Simulation summary

1. Li3H3I2ClBr3 in Cm, -0.5% biaxial strain in the (001) plane: r2SCAN+D3(BJ)-ATM calculated band gap Eg 4.3 eV
2. ordered Ba0.5Sr0.5Al2S2Se2 in C222, 2 GPa: PBEsol+D3 calculated band gap Eg 3.2 eV
3. polar orthorhombic hafnium(IV) oxide in Pca21, -4.5% strain applied along the [001] axis: GW (G₀W₀@r2SCAN) calculated band gap Eg 6.2 eV; vs observed: unstrained HfO2 (monoclinic, P21/c): band gap 5.31 eV (powder, 300 K, diffuse reflectance)
4. Cs2Na3LiSbAs in Pm: DFT-LDA calculated band gap Eg 0.4 eV